Computed values

Measurements on unstrained Cu2SiS3 (Cc) find a band gap of 2.56 eV (powder). We ran HSE06 on monoclinic Cu2SiS3 (+3% biaxial (001) strain at constant perpendicular cell length) and found that its calculated smallest direct gap is 2.356 eV, its hole mass (harmonic mean over directions) is 0.925 m_e, its energy relative to the unstrained cell is 16.58 meV/atom and its mean in-plane stress, positive in tension is 4.482 GPa.
We ran HSE06+D3 on C14H10 in P21 (at 3 GPa) and found that its calculated smallest direct gap is 3.399 eV.
When C12H6N2O2S2 in P2_1/c (P = 6 GPa) is calculated with evGW0@r2SCAN, the calculated smallest direct gap is 2.062 eV.
We ran HSE06 on Be4 Mg2 Se1 Te5 in Cm (P = 3 GPa) and found that its calculated smallest direct gap is 2.884 eV.
We ran HSE06 on Cd1 Ga1 S1 Sb1 in R3m (-1.5% equibiaxial strain in (11-20)) and found that its calculated smallest direct gap is 0.891 eV.
We ran LC-ωPBE on calcium ferrite-type CaAl2O4 and found that its calculated smallest direct gap is 12.63 eV.
When C4H6N2S2Ge in Pmmn is calculated with HSE06+D3, the calculated smallest direct gap is 4.645 eV.
When Cd2Hg4S3Se3 in P3m1 (+1.2% biaxial strain in the (0001) plane) is calculated with r2SCAN0, the calculated smallest direct gap is 1.186 eV.
We ran HSEsol on Cd1 Pb1 S1 Te1 in R3m (+3% equibiaxial strain in (0001)) and found that its calculated smallest direct gap is 0.995 eV.
When C4 Mg1 N8 Sn3 in R-3m is calculated with DSH, the calculated smallest direct gap is 2.952 eV.
We ran HSE06 on MgCd2O3 in P3m1 and found that its calculated smallest direct gap is 1.189 eV.
When Cs1 La1 O6 Sn2 in P4/mmm (-1.5% [001] uniaxial strain) is calculated with PBE0@PBE, the calculated smallest direct gap is 3.798 eV.